[DFT-r2SCAN] LuCu₅ in F4̄3m, #216: formation energy = -0.19 eV per atom; vs experimental value: formation enthalpy = -113 kJ/mol, or -0.195 eV per atom (give or take 0.02, by direct synthesis calorimetry)
[DFT-r2SCAN] Cr₃TiN₄ in Pm3̄m, #221: volume = 9.1 Å³ per atom
[DFT-PBEsol] LiMg₄Sn₂ in P4/mmm, #123: bulk modulus = 40 GPa
[an independent-particle absorption spectrum (r²SCAN, shifted to HSE06's gap)] CaHfS₃ in Pnma, #62: birefringence at 589 nm = 0.099, refractive index at 589 nm = 3.00, calculated height of the onset of absorption above the band gap = 0.15 eV
[optB86b-vdW] K₂PdSe₂ in Immm, #71: volume = 26.6 Å³ per atom
[DFT-r2SCAN] AlGeSbTe in P3m1, #156: density = 4.53 g/cm³, energy above competing phases = 49 meV/atom, cohesive energy = 3.30 eV/atom
[DFT-r2SCAN] La4Ac2O6Te3 in I4/mmm, temperature: 300: lattice thermal conductivity in its best direction at 300 K by the Boltzmann equation in r2SCAN = 8.42 W/(m K), lattice thermal conductivity in r2SCAN at 300 K in the worst direction = 2.05 W/(m K), ratio of the lattice thermal conductivity in r2SCAN at 300 K in the best direction to that in the worst = 4.1, mean lattice thermal conductivity with one isotope of each element at 300 K by the Boltzmann equation in r2SCAN = 6.42 W/(m K), mean width of the phonons, as a share of their frequency, in r2SCAN at 300 K = 1.5 %, share of the heat-carrying phonons' scattering that is by four-phonon collisions at 300 K by the Boltzmann equation in r2SCAN = 13 %
[r²SCAN+rVV10] CsLi₂BaCl₅ in P4/mmm, #123: static dielectric constant = 8.0
[a calculation of effective masses (r²SCAN on HSE06's structure, without spin-orbit coupling)] NaZn₂ScO₄ in R3m, #160 (remark: or more): hole mass in the heaviest direction = 50 mₑ
[DFT-r2SCAN] α-WO₃ in P4/nmm, #129: magnetic moment = 0.00 μB per atom
[AMSET without the carriers' screening of phonons (r²SCAN's bands fitted to HSE06's, with spin-orbit coupling)] SrAlGeH in P3m1, #156, temperature: 300, bands: hse06, carriers: holes, doping: 19: Seebeck coefficient with 10¹⁹ holes per cm³ at 300 K by AMSET = 245 μV/K, peak power factor with holes at 300 K by AMSET = 8.2 μW/(cm K²), peak figure of merit with holes at 300 K for an assumed lattice = 0.19
[DFT-r2SCAN] perovskite SmRhO₃: formation energy = -2.40 eV per atom
[r²SCAN+rVV10] BaBi₂Po₇ in R3̄m, #166: density = 8.68 g/cm³, cohesive energy = 2.83 eV/atom
[r²SCAN+rVV10] BiSbTeSe2 in P21/m: density = 6.80 g/cm³, energy above competing phases = 42 meV/atom, cohesive energy = 2.93 eV/atom
[r²SCAN+D4] SbBr3 in Pnma: volume = 34.7 Å³ per atom; vs experimental value: volume = 34.31 Å³/atom (diffraction)
[phonons alone in PBEsol, at 300 K] Y₂RhH₂ in I4/mmm, #139: mean free path of electrons at 300 K = 14.8 nm
[GW (G₀W₀@r²SCAN)] Cs₄LuSc₃O₈ in P1, #1: calculated band gap = 5.73 eV
[DFT-r2SCAN] K₃Sc₂V₃O₁₂ in Ia3̄d, #230 (remark: without LO-TO splitting): highest zone-center phonon = 932 cm⁻¹
[DFT-HSE06] SrCuSbOS2 in P21/m: calculated band gap = 2.29 eV
[r²SCAN with independent particles and r²SCAN's gap, at long wavelengths] Cs₂CaPbH₆ in P4/mmm, #123: long-wave birefringence by independent particles = 1.642, long-wave refractive index by independent particles = 3.34
[r²SCAN, from the Fermi surface] Sc₂Ir in Pnma, #62: mean plasma frequency = 2.34 eV
[r²SCAN, from the Fermi surface] Ca₅Sn₃ in I4/mcm, #140: mean plasma frequency = 0.93 eV
[DFT-PBEsol] KNa₂AlH₆ in R3, #146: magnetic moment = 0.00 μB per atom
[DFT-r2SCAN] Cs2Pd in P63/mmc: formation energy = 0.07 eV per atom
[HSE06+D3] LiMgAs in Pnma, #62: calculated band gap = 0.77 eV
[DFT-r2SCAN] ordered Ga₀.₂Al₀.₈SbO₄ in I4₁md, #109: density = 5.93 g/cm³, energy above competing phases = 1 meV/atom, cohesive energy = 5.10 eV/atom
[r²SCAN+rVV10] CeCd₂O₂F₄ in P3̄m1, #164: density = 6.69 g/cm³, energy above competing phases = 22 meV/atom, cohesive energy = 4.73 eV/atom
[DFT-r2SCAN] Mg₂Rh₄TlSn in I4₁/amd, #141: formation energy = -0.51 eV per atom
[DFT-r2SCAN] ZnCN₂ in C2/c, #15: density = 3.46 g/cm³, cohesive energy = 4.77 eV/atom
[DFT-PBEsol] KScTe2 in R-3m: density = 4.50 g/cm³
[anisotropic Eliashberg theory in PBEsol] ZrCu4In in F-43m: superconducting temperature by anisotropic Eliashberg theory = 0.2 K
[DFT-r2SCAN] ZrSeS in P3m1: electron effective mass = 0.71 electron masses